First-principles data

Calculations on cubic PbVO3 (Pm-3m) with PW91 (remark: doubtful) yield a total magnetic moment per atom of 0.2 μB/atom.
With revPBE, we obtain for alpha-caesium chloride (No. 221) (remark: without LO-TO splitting) an ω$_{max}$(Γ) of 67 cm-1. Measurements on CsCl (Pm-3m) find a highest zone-centre phonon of 101 cm⁻¹ (film, far-infrared transmission).
With rev-vdW-DF2, we obtain for a sheet of Cu2WS4 (+1% biaxial strain in its plane) an electron affinity of 4.2 eV.
With PBEsol, we obtain for half-Heusler PtSnTh a B$_0$ of 120 GPa.
Calculations on nantokite (copper monochloride) (+0.75% isotropic strain within the (110) plane) with HSE06 yield a calculated minimum direct band gap of 2.320 eV. Experiment gives unstrained CuCl (F-43m) a band gap of 3.4 eV.
Calculations on SrTiO$_3$ (strontium titanium trioxide) (No. 38) (-1% isotropic strain within the (010) plane) with r2SCAN yield a cell volume per atom of 12 Å3/atom. In experiments on unstrained SrTiO3 (Pm-3m), the volume is 11.85 Å³/atom (diffraction).
Calculations on YGa$_3$Al$_2$N$_6$ (yttrium gallium aluminum nitride) (No. 156) with HSE06+D3(BJ)-ATM yield a calculated bandgap energy of 3.2 eV.
Calculations on the Zr-Mo-W-Fe compound Zr$_2$MoWFe$_8$ (No. 156) with PET-OMat-S (machine-learned potential) yield a cell volume per atom of 13 Å3/atom.